HSE06+D3 run on C24H18N6 (P-1, No. 2) finished: lattice constant a = 6.908 Å, lattice constant b = 8.559 Å, lattice constant c = 9.521 Å, density = 1.357 g/cm³, mean distance to the nearest neighbour = 1.153 Å, shortest distance from H to its first shell of neighbours = 1.019 Å; vs experimental value: a = 6.899, b = 8.655, c = 9.67 Å (single crystal, 298 K, single-crystal X-ray diffraction, on the paper's own axes)
r2SCAN+D3(BJ) run on LiH4PCO3 (P21/c, No. 14) finished: lattice constant a = 9.169 Å, lattice constant b = 4.561 Å, lattice constant c = 9.273 Å, density = 1.758 g/cm³, mean distance to the nearest neighbour = 1.279 Å, β of the conventional cell = 96.60 °; vs experimental value: a = 9.267, b = 4.604, c = 9.384 Å (single crystal, 85 K, single-crystal X-ray diffraction, on the paper's own axes)
GGA-PBEsol run on Co2Mn4SiGe (P-4m2, No. 115) finished: lattice constant a = 3.954 Å, lattice constant c = 5.614 Å, density = 8.295 g/cm³, mean distance to the nearest neighbour = 2.412 Å
r²SCAN run on La2Fe2O3S2 (I4/mmm), -2.4% uniaxial strain along [110] finished: lattice constant a = 3.992 Å, lattice constant c = 18.17 Å, density = 5.759 g/cm³, mean distance to the nearest neighbour = 2.293 Å, shortest distance from O to its first shell of neighbours = 1.996 Å, longest distance from O to its first shell of neighbours = 2.359 Å; vs experimental value: unstrained La2Fe2O3S2 (body-centred tetragonal layered oxychalcogenide, I4/mmm): a = 4.044, c = 17.895 Å (300 K, neutron powder diffraction)
GGA-PBEsol run on RhCo5Mo2 (Amm2, No. 38), +1% equibiaxial strain in (010) finished: lattice constant a = 4.124 Å, lattice constant b = 5.113 Å, lattice constant c = 8.916 Å, density = 10.41 g/cm³, mean distance to the nearest neighbour = 2.499 Å, shortest distance from Mo to its first shell of neighbours = 2.480 Å
GGA-PBEsol run on Ga2NiFe4 (R-3m, No. 166), +1.5% equibiaxial strain in (0001) finished: lattice constant a = 4.066 Å, lattice constant c = 17.41 Å, density = 8.427 g/cm³, mean distance to the nearest neighbour = 2.425 Å, shortest distance from Fe to its first shell of neighbours = 2.350 Å, longest distance from Fe to its first shell of neighbours = 2.914 Å
GGA-PBEsol run on MgTaPd6 (P4/mmm) finished: lattice constant a = 3.918 Å, lattice constant c = 7.769 Å, density = 11.75 g/cm³, mean distance to the nearest neighbour = 2.734 Å
r²SCAN run on C14H18Br2At2N2 (P-1, No. 2), under 3 GPa finished: lattice constant a = 6.980 Å, lattice constant b = 7.878 Å, lattice constant c = 8.747 Å, density = 3.280 g/cm³, mean distance to the nearest neighbour = 1.287 Å, shortest distance from C to its first shell of neighbours = 1.078 Å
r²SCAN run on CuGeSiP3 (Cm, No. 8) finished: lattice constant a = 6.501 Å, lattice constant b = 11.21 Å, lattice constant c = 6.459 Å, density = 3.854 g/cm³, mean distance to the nearest neighbour = 2.244 Å, β of the conventional cell = 109.6 °
r2SCAN+D3(BJ) run on TiWS2Se2 (P-6m2, No. 187), +2.4% equibiaxial strain in (0001) finished: lattice constant a = 3.395 Å, lattice constant c = 12.35 Å, density = 6.115 g/cm³, mean distance to the nearest neighbour = 2.502 Å, shortest distance from Ti to its first shell of neighbours = 2.456 Å, longest distance from Ti to its first shell of neighbours = 2.456 Å
r²SCAN run on double perovskite WCa3O6, -1.2% strain applied along the [100] axis finished: lattice constant a = 5.478 Å, lattice constant b = 5.857 Å, lattice constant c = 9.701 Å, density = 5.153 g/cm³, mean distance to the nearest neighbour = 2.041 Å, shortest distance from W to its first shell of neighbours = 1.919 Å; vs experimental value: WCa3O6 (P21/c): a = 5.54, b = 5.79 Å (powder XRD, on the paper's own axes)
r²SCAN run on ordered NiGe1.5Si0.5 (Aem2, No. 39), under 3 GPa finished: lattice constant a = 5.620 Å, lattice constant b = 10.66 Å, lattice constant c = 5.617 Å, density = 7.172 g/cm³, mean distance to the nearest neighbour = 2.421 Å, shortest distance from Ge to its first shell of neighbours = 2.423 Å
GGA-PBEsol run on Cs2NaLaBr2Cl4 (I4/mmm) finished: lattice constant a = 7.700 Å, lattice constant c = 11.52 Å, density = 3.545 g/cm³, mean distance to the nearest neighbour = 2.972 Å
GGA-PBEsol run on GeBi2Se4 (R-3m, No. 166), -0.8% equibiaxial strain in (0001) finished: lattice constant a = 3.828 Å, lattice constant c = 40.51 Å, density = 7.816 g/cm³, mean distance to the nearest neighbour = 2.774 Å, shortest distance from Se to its first shell of neighbours = 2.663 Å, longest distance from Se to its first shell of neighbours = 3.008 Å
r²SCAN run on In2GaPBi2 (I-4m2) finished: lattice constant a = 4.465 Å, lattice constant c = 19.12 Å, density = 6.520 g/cm³, mean distance to the nearest neighbour = 2.682 Å, shortest distance from In to its first shell of neighbours = 2.629 Å, longest distance from In to its first shell of neighbours = 2.875 Å
r²SCAN run on Cr3Ge (Pm-3n, No. 223), -1.5% equibiaxial strain in (111) finished: lattice constant a = 4.512 Å, density = 8.272 g/cm³, mean distance to the nearest neighbour = 2.319 Å, shortest distance from Ge to its first shell of neighbours = 2.507 Å, longest distance from Ge to its first shell of neighbours = 2.537 Å, strain normal to the (111) plane = 1.159 %; vs experimental value: unstrained Cr3Ge (A15, Pm-3n): a = 4.625 Å; unstrained Cr3Ge (cubic, Pm-3n): density = 7.68 g/cm³
GGA-PBEsol run on Bi2Te3 (Fdd2), -2% biaxial strain in the (100) plane finished: lattice constant a = 13.65 Å, lattice constant b = 13.76 Å, lattice constant c = 7.140 Å, density = 7.935 g/cm³, mean distance to the nearest neighbour = 3.033 Å, shortest distance from Bi to its first shell of neighbours = 2.991 Å; vs experimental value: unstrained Bi2Te3 (tellurobismuthite, R-3m): density = 7.815 g/cm³
HSE run on tetragonal HfSrO3 finished: lattice constant a = 5.731 Å, lattice constant c = 8.254 Å, density = 7.697 g/cm³, mean distance to the nearest neighbour = 2.176 Å, shortest distance from Hf to its first shell of neighbours = 2.064 Å, longest distance from Hf to its first shell of neighbours = 2.068 Å; vs experimental value: HfSrO3 (perovskite): density = 7.74 g/cm³ (from unit-cell volume)
r²SCAN run on K3Ag3As2 (R-3m) finished: lattice constant a = 5.977 Å, lattice constant c = 21.44 Å, density = 4.435 g/cm³, mean distance to the nearest neighbour = 2.899 Å; vs experimental value: a = 5.99, c = 21.35 Å (diffraction)
r2SCAN+rVV10 run on C6H16I2N2Pd (C2/c, No. 15), under 3 GPa finished: lattice constant a = 7.541 Å, lattice constant b = 14.21 Å, lattice constant c = 9.791 Å, density = 3.161 g/cm³, mean distance to the nearest neighbour = 1.266 Å, shortest distance from Pd to its first shell of neighbours = 2.107 Å; vs experimental value: C6H16I2N2Pd (C2/c): a = 7.927, b = 14.691, c = 10.531 Å (single crystal, 100 K, single-crystal X-ray diffraction, on the paper's own axes)
r²SCAN run on Ga2In2S3Te (Pm, No. 6) finished: lattice constant a = 4.932 Å, lattice constant b = 3.917 Å, lattice constant c = 10.40 Å, density = 4.898 g/cm³, mean distance to the nearest neighbour = 2.473 Å, β of the conventional cell = 91.56 °
r²SCAN run on Ru2NiAl3 (P4/mmm) finished: lattice constant a = 2.977 Å, lattice constant c = 8.683 Å, density = 7.376 g/cm³, mean distance to the nearest neighbour = 2.541 Å
GGA-PBEsol run on Al7CoTa2Ti2 (Imm2, No. 44), -0.5% equibiaxial strain in (001) finished: lattice constant a = 3.887 Å, lattice constant b = 3.893 Å, lattice constant c = 23.83 Å, density = 6.497 g/cm³, mean distance to the nearest neighbour = 2.686 Å, shortest distance from Co to its first shell of neighbours = 2.580 Å
r2SCAN+D3(BJ) run on C7H3ClN2O2 (P-1, No. 2), under 4.5 GPa finished: lattice constant a = 6.731 Å, lattice constant b = 6.712 Å, lattice constant c = 7.416 Å, density = 2.019 g/cm³, mean distance to the nearest neighbour = 1.219 Å, shortest distance from H to its first shell of neighbours = 1.076 Å; vs experimental value: C7H3ClN2O2 (P-1): a = 7.226, b = 7.761, c = 7.797 Å (single crystal, 294 K, single-crystal X-ray diffraction, on the paper's own axes)
GGA-PBEsol run on Bi2OsLiO6 (R3, No. 146) finished: lattice constant a = 5.612 Å, lattice constant c = 13.82 Å, density = 9.397 g/cm³, mean distance to the nearest neighbour = 2.055 Å
r²SCAN run on NiHfSi3 (P2/m, No. 10), +0.8% equibiaxial strain in (100) finished: lattice constant a = 3.858 Å, lattice constant b = 3.797 Å, lattice constant c = 10.33 Å, density = 7.189 g/cm³, mean distance to the nearest neighbour = 2.322 Å, shortest distance from Ni to its first shell of neighbours = 2.156 Å
GGA-PBEsol run on Al6GaInFe8 (Fmmm, No. 69), ferromagnetic finished: lattice constant a = 5.780 Å, lattice constant b = 8.187 Å, lattice constant c = 16.34 Å, density = 6.812 g/cm³, mean distance to the nearest neighbour = 2.473 Å
r²SCAN run on CuNiRu (Imm2, No. 44), +1.6% strain applied along the [010] axis finished: lattice constant a = 2.516 Å, lattice constant b = 3.695 Å, lattice constant c = 7.740 Å, density = 10.30 g/cm³, mean distance to the nearest neighbour = 2.516 Å, shortest distance from Cu to its first shell of neighbours = 2.516 Å
HSE run on C24H56BiI9N4 (P-1, No. 2), +1.5% strain applied along the [010] axis (remark: doubtful: the cell may not be fully relaxed) finished: lattice constant a = 8.728 Å, lattice constant c = 14.44 Å; vs experimental value: C24H56BiI9N4 (P-1): a = 8.535, b = 10.204, c = 14.076 Å (290 K, X-ray diffraction, on the paper's own axes)
GGA-PBEsol run on NpH3 (P-3m1, No. 164), +3.6% equibiaxial strain in (0001) finished: lattice constant a = 3.742 Å, lattice constant c = 6.436 Å, density = 10.21 g/cm³, mean distance to the nearest neighbour = 2.056 Å, shortest distance from H to its first shell of neighbours = 1.949 Å, longest distance from H to its first shell of neighbours = 2.507 Å; vs experimental value: unstrained NpH3 (trigonal, P-3c1): density = 9.64 g/cm³
HSE run on TaGa2SbO8 (Cmmm, No. 65), under 3 GPa finished: lattice constant a = 6.393 Å, lattice constant b = 6.584 Å, lattice constant c = 6.097 Å, density = 7.377 g/cm³, mean distance to the nearest neighbour = 1.966 Å, shortest distance from Ga to its first shell of neighbours = 1.965 Å
r²SCAN run on WPdNi2Ge2 (P4mm) finished: lattice constant a = 3.614 Å, lattice constant c = 6.228 Å, density = 11.29 g/cm³, mean distance to the nearest neighbour = 2.421 Å, shortest distance from Ni to its first shell of neighbours = 2.372 Å, longest distance from Ni to its first shell of neighbours = 2.868 Å